SnGeTe2 (Pmn21) by rVV10 -> volume 32.1 Å³/atom
Pb3Pt2S4Se (Cm) by PBEsol -> density of states within about 0.2 eV of the Fermi level 0.385 states/eV per atom
MoRuPt4Si6 (Pm), +2.25% shear strain between [010] and [001] by PBEsol -> mean distance to the nearest neighbour 2.419 Å, shortest distance from Pt to its first shell of neighbours 2.360 Å, longest distance from Pt to its first shell of neighbours 2.953 Å
SnGeO4 (Pmn21) by revPBE+D3 -> mean electron mass 0.17 m_e
Ga3AlN4 (Cm), Cm order with 29% unlike pairs by revPBE -> computed band gap 2.22 eV; vs measured: Ga3AlN4 (alloy, P63mc): band gap 3.95 eV (film, 106 nm, 300 K, spectroscopic ellipsometry)
α-Sn (Fd-3m) by RPBE -> volume 38.0 Å³/atom; vs measured: volume 34.19 Å³/atom (diffraction)
zinc-blende ZnSe (F-43m) by PBEsol -> bulk modulus 65 GPa; vs measured: bulk modulus 62.5 GPa
CuTe2Br, 2D form by PBEsol -> lowest optical phonon at the zone centre (negative if imaginary) 37.59 cm⁻¹
HfSnS2Se2 (P3m1), -2.4% biaxial strain in the (0001) plane by GW (G₀W₀@LDA) -> computed band gap 0.75 eV
NbTiSi2 (Cmmm) by PBE -> density of states within about 0.2 eV of the Fermi level 0.518 states/eV per atom
LaYTi2O6 (P4/mmm) by PBEsol -> volume 11.6 Å³/atom
Mn3FeP8 (P2/m) by PBE -> lattice constant a 5.049 Å, lattice constant b 2.722 Å, lattice constant c 11.51 Å, β of the conventional cell 90.10 °
Ge3Si5 (Cm), +3% uniaxial strain along [100] by PBE -> computed smallest direct gap 0.806 eV
Ba2CaOsO6 (Fm-3m), +0.5% biaxial strain in the (111) plane by WC (remark: not the ground state) -> net moment 0.16 μB/atom
LaLuAl2O6 (P4/mmm) by r2SCAN+D3(BJ)-ATM -> energy of formation -3.55 eV/atom
TaNb3S8 (P2/m), +1.5% biaxial strain in the (001) plane by r²SCAN -> density of states within about 0.4 eV of the Fermi level 0.544 states/eV per atom
Ag3Sb (Pmmn) by PBEsol -> lattice constant a 4.797 Å, lattice constant b 5.913 Å, lattice constant c 5.251 Å, density 9.929 g/cm³, mean distance to the nearest neighbour 2.917 Å, shortest distance from Sb to its first shell of neighbours 2.957 Å; vs measured: a = 4.85, b = 5.99, c = 5.24 Å (diffraction, on the paper's own axes); Ag3Sb (dyscrasite, Pmm2): density 9.71 g/cm³ (measured specific gravity)
KSbN2O8 (R-3), -1.5% biaxial strain in the (0001) plane by PBE -> energy relative to the unstrained cell 2.399 meV/atom, mean in-plane stress, positive in tension -2.007 GPa
SnGeSb4Te8, 2D form, +2% uniaxial strain along a shortest lattice vector, other dimensions held by PBE -> ionization energy 4.85 eV
cubic perovskite lithium tantalate by HSE06@PBE -> computed band gap 4.10 eV; vs measured: LiTaO3 (R3c): band gap 4.7 eV
Fe5PtNi4 (P4/mmm) by PBEsol -> lattice constant a 2.543 Å, lattice constant c 17.62 Å, density 10.33 g/cm³, mean distance to the nearest neighbour 2.489 Å, shortest distance from Fe to its first shell of neighbours 2.482 Å, longest distance from Fe to its first shell of neighbours 2.659 Å
KZnP (P63/mmc) by HSE06@PBE -> computed band gap 1.67 eV
Cs4InNbBr12 (R-3m), +1.6% uniaxial strain along [11-20] by PBEsol -> computed smallest direct gap 0.505 eV
MnCoPt3Ni3 (P-4m2) by r²SCAN (remark: doubtful: it includes the strain energy of another functional's geometry) -> energy of formation -0.15 eV/atom